Computed values

With PBE, we obtain for B1 strontium monotelluride a theoretical band-gap energy of 1.77 eV. Measurements on it find a smallest direct gap of 3.6 eV (optical spectroscopy).
With PET-OMat-S (machine-learned potential), we obtain for zinc-blende CdTe (F-43m) a mean atomic volume of 36.4 Å³/atom. Experiment gives it a volume of 34.01 Å³/atom (diffraction).
Calculations on zinc-blende BP (F-43m) (-3% biaxial strain in the (111) plane) with GW (G0W0@PBEsol) yield a theoretical band-gap energy of 1.56 eV. As measured, unstrained BP (F-43m) has a band gap of 2.0 eV (300 K).
Calculations on hexagonal close-packed rhenium (under biaxial strain of +2.4% in the (0001) plane, other dimensions fixed) with PET-MAD-S 1.6 (machine-learned potential) yield a lowest q = 0 optical phonon frequency ν_opt (minus sign if imaginary) of 97.28 1/cm.
Calculations on vanadium aluminium carbide MAX phase (P63/mmc, hexagonal) (at a pressure of 12 GPa) with PBEsol yield an electronic DOS in a window of about ±0.2 eV centered on the Fermi energy of 0.506 states/eV per atom.
With r2SCAN, we obtain for Ti2HfCN2 (I4/mmm) a formation enthalpy of -1.61 eV atom⁻¹.
With PBEsol, we obtain for BeS2Zn (P-4m2, tetragonal) an effective mass of electrons of 0.40 m_0.
Calculations on antiperovskite AlLa3N with PBEsol yield an electronic DOS in a window of about ±0.2 eV centered on the Fermi energy of 0.528 states/eV per atom, a shear modulus (VRH average) of 45.08 GPa, an E_VRH of 111.8 GPa, an elastic tensor component C11 of 145.8 GPa, an elastic tensor component C12 of 34.32 GPa and an elastic tensor component C44 of 39.10 GPa.
Calculations on C4Si3Ti (P-4m2, tetragonal) (biaxially strained by -2% in the (001) plane) with GFN1-xTB (tight binding) yield a mean atomic volume of 11.1 Å³/atom.
With PBEsol, we obtain for molybdenum (Mo) (at a pressure of 7.5 GPa) a cell parameter a of 3.103 Å, a ρ of 10.66 g/cc, a mean NN distance of 2.687 Å, a shortest Mo–X distance (X in the first shell) of 2.687 Å, a first-shell Mo bond distance (max.) of 2.687 Å and a volume change of -2.493 %. In experiments on Mo (Im-3m) at ambient pressure, a = 3.15 Å. In experiments on Mo (bcc, Im-3m) at ambient pressure, the density is 10.2 g/cm³ (298 K).
Calculations on cubic diamond (carbon) (biaxially strained by -1% in the (001) plane) with GLLB-SC yield an effective mass of electrons of 0.39 m_0. Measurements on unstrained C (diamond, Fd-3m) find an electron mass of 0.386 m_e (single crystal, conductivity, time-resolved cyclotron resonance).
Calculations on 3C-SiC (F-43m) (+1.6% uniaxial strain along [110]) with PET-MAD-S 1.6 (machine-learned potential) yield a lattice thermal conductivity (κxx + κyy + κzz)/3 at room temperature of 445.6 W/m·K and a direction-averaged lattice contribution to the thermal conductivity at room temperature with every element isotopically pure of 505.2 W/m·K. Experimentally, unstrained SiC (β, F-43m) has a thermal conductivity of 4.9 W/(cm K).
Calculations on β-cristobalite silicon(IV) oxide (I-42d, tetragonal) with PET-OMAD-S (machine-learned potential) yield a mean atomic volume of 15.2 Å³/atom. Measurements on SiO2 (P3221) find a volume of 12.56 Å³/atom (diffraction).
With GW (G0W0@PBE), we obtain for half-Heusler NiSiTi a theoretical band-gap energy of 1.16 eV.
With HSE06, we obtain for ceria (ceric oxide) (-2% [111] uniaxial strain) a theoretical min. direct gap of 3.776 eV. Experiment gives unstrained CeO2 (cubic fluorite, Fm-3m) a smallest direct gap of 3.27 eV (powder, UV-vis absorption).
Calculations on Al2GaN4P (I-42m, tetragonal) (fixed GaAl2BN4 cell) with PBEsol yield an electronic DOS in a window of about ±0.2 eV centered on the Fermi energy of 0.293 states/eV per atom.
Calculations on BGaP2 (P3m1, trigonal) (biaxially strained by +1% in the (0001) plane) with PBEsol yield a compression modulus of 105 GPa.
With PET-OMAD-S (machine-learned potential), we obtain for Cs2I3Rb (P-3m1, trigonal) a compression modulus of 13 GPa.
With WC, we obtain for zinc-blende cadmium monosulfide (F-43m, cubic) (biaxially strained by +2.4% in the (001) plane) a directionally averaged hole effective mass (harmonic mean) of 0.252 m_0, a strain energy of 3.968 meV atom⁻¹ and a mean in-plane stress σ∥ (positive = tensile) of 1.082 GPa. In experiments on unstrained CdS (P63mc), the hole mass is 0.81 m_e (300 K).
With MACE-MPA-0 (machine-learned potential), we obtain for NiSn2 (P-3m1, trigonal) a compression modulus of 68 GPa.
With PBE, we obtain for alpha-diplatinum silicide an electronic DOS in a window of about ±0.2 eV centered on the Fermi energy of 0.254 states/eV per atom and a ⟨vF⟩ of 10.45 10⁵ m/s.
With r2SCAN, we obtain for InAuCuSn (P3m1) a lowest q = 0 optical phonon frequency ν_opt (minus sign if imaginary) of 88.23 1/cm.
Calculations on burnt lime (CaO) with PET-OMAD-S (machine-learned potential) yield a longitudinal sound velocity vl (polycrystalline) of 7.839 km/s, a transverse acoustic velocity vT in polycrystalline form of 4.705 km/s and a θD from elastic constants of 650.2 K. Experiment gives it a longitudinal speed of sound of 7.945 km/s (lime, polycrystal, 298 K, 98% dense, ultrasonic interferometry), a transverse speed of sound of 4.905 km/s (300 K, isotropic average from elastic moduli) and a Debye temperature of 671 K (300 K, from elastic constants).
With PBE+D3(BJ), we obtain for CaPb3 (Pm-3m) a lowest q = 0 optical phonon frequency ν_opt (minus sign if imaginary) of 44.40 1/cm.